First-principles data

Calculations on w-BN (P63mc) (+1.2% uniaxial strain along [1-100]) with GGA-PBE yield a low-frequency dielectric constant of 6.9. Measurements on unstrained BN (phase not stated) find a static permittivity of 4.2 (ceramic, 298 K, at 1 MHz).
Calculations on nitratine (nitrate of soda) (R-3c) (at 6 GPa) with GGA-PBE yield a low-frequency dielectric constant of 5.7. Experimentally, NaNO3 (R-3c) at ambient pressure has a static permittivity of 5.2 (293 K).
Calculations on Zn2SSe (P3m1) (+3% biaxial strain in the (0001) plane, other dimensions held) with GGA-PBEsol yield a low-frequency dielectric constant of 10.4.
With r2SCAN meta-GGA, we obtain for thallium fluorosilicate (Fm-3m) a low-frequency dielectric constant of 12.2.
Calculations on ordered Al0.5Ga0.5N (P4/mmm) (+1% uniaxial strain along [110]) with PBE+D3(BJ) yield a low-frequency dielectric constant of 31.7.
With GGA-PBE, we obtain for InScO3 (indium scandium oxide) (P63/mmc) (on the lattice of InGaO3) a low-frequency dielectric constant of 14.5.
With GGA-PBEsol, we obtain for M-type LuTaO4 (C2/c) a low-frequency dielectric constant of 19.6. In experiments on LuTaO4 (M'-type fergusonite, P2/a, P2/c), the static permittivity is 16.2 (ceramic, 300 K, infrared reflectivity fit).
Calculations on Sn3SiC4 (P-43m) (+1.6% biaxial strain in the (001) plane) with DFT-LDA yield a low-frequency dielectric constant of 13.1.
Calculations on ordered AlSb0.75P0.25 (P-43m) (+3% uniaxial strain along [111], other dimensions held) with GGA-PBEsol (remark: doubtful) yield a low-frequency dielectric constant of 13.6.
Calculations on Al3As2Sb (Imm2) (+2.4% uniaxial strain along [100], other dimensions held) with GGA-PBEsol (remark: doubtful) yield a low-frequency dielectric constant of 12.7.
Calculations on Mg2ZnO3 (magnesium zinc oxide) (P-3m1) (+0.8% uniaxial strain along [0001]) with r2SCAN meta-GGA yield a low-frequency dielectric constant of 13.8.
Calculations on aluminium nitride (+1.6% uniaxial strain along [11-20]) with GGA-PBEsol yield a low-frequency dielectric constant of 8.7. Experimentally, unstrained AlN (wurtzite, P63mc) has a static permittivity of 9.14.
With GGA-PBEsol, we obtain for lithium hexafluoroarsenate(V) (R-3) (-3% uniaxial strain along [11-20], other dimensions held) a low-frequency dielectric constant of 5.6.
Calculations on ThZr2O6 (thorium zirconium oxide) (C2/m) with r2SCAN meta-GGA yield a low-frequency dielectric constant of 18.1.
With GGA-PBEsol, we obtain for ScYSi2O7 (C2) (+1% uniaxial strain along [100]) a low-frequency dielectric constant of 10.2.
With r2SCAN meta-GGA, we obtain for CsBa2AsBr2 (P-6m2) a low-frequency dielectric constant of 10.6.
With r2SCAN meta-GGA, we obtain for Ga5AlP6 (gallium aluminum phosphide) (C222) (+2.4% biaxial strain in the (001) plane, other dimensions held) a low-frequency dielectric constant of 11.6.
Calculations on Li2SnN2 (lithium tin nitride) (P-3m1) with GGA-PBE yield a low-frequency dielectric constant of 18.2.
With GGA-PBE, we obtain for Sr2ZrTiO6 (strontium zirconium titanium oxide) (P4mm) a low-frequency dielectric constant of 60.1.
Calculations on Ba2ZrTiO6 (barium zirconium titanium oxide) (I4mm) (on the lattice of Pb2ZrTiO6) with GGA-PBE yield a low-frequency dielectric constant of 43.9.
Calculations on tetragonal hafnium dioxide (at 15 GPa) with GGA-PBE yield a low-frequency dielectric constant of 33.8. In experiments on HfO2 (phase not stated) at ambient pressure, the static permittivity is 25 (298 K).
Calculations on InGa2P3 (I-4m2) (-2.4% uniaxial strain along [100]) with r2SCAN meta-GGA yield a low-frequency dielectric constant of 11.8.
With GGA-PBEsol, we obtain for Ba2TiSnO6 (barium titanium tin oxide) (Fm-3m) a low-frequency dielectric constant of 30.2.
Calculations on lithium fluoride (-0.5% biaxial strain in the (001) plane) with RPBE+D3 yield a low-frequency dielectric constant of 12.0. Experiment gives unstrained LiF (Fm-3m) a static permittivity of 9.04 (at lowest measured infrared frequency, infrared optical spectra).
Calculations on CdZnSSe (Pmm2) with GGA-PBE (remark: doubtful) yield a low-frequency dielectric constant of 10.8.
With r2SCAN+D3(BJ), we obtain for sulvanite-type copper tantalum selenide (+0.8% uniaxial strain along [111]) a low-frequency dielectric constant of 7.1.
With GGA-PBEsol, we obtain for ordered Ge1.5Si1.5N4 (R3) a low-frequency dielectric constant of 10.6.
Calculations on Mg2TiSiO6 (R3) (at 9 GPa) with GGA-PBE yield a low-frequency dielectric constant of 13.1.
With r2SCAN meta-GGA, we obtain for ordered Ga0.25Al0.75N (Pm) (+2% biaxial strain in the (010) plane) a low-frequency dielectric constant of 8.9.
With GGA-PBEsol, we obtain for Sr2ZrSnO6 (strontium zirconium tin oxide) (I4/m) (-0.8% uniaxial strain along [001]) a low-frequency dielectric constant of 26.4.
With GGA-PBE, we obtain for LiTaS3 (lithium tantalum sulfide) (R3c) (remark: doubtful) a low-frequency dielectric constant of 122.5.
With GGA-PBEsol, we obtain for YbH2 (Pnma) a low-frequency dielectric constant of 9.2.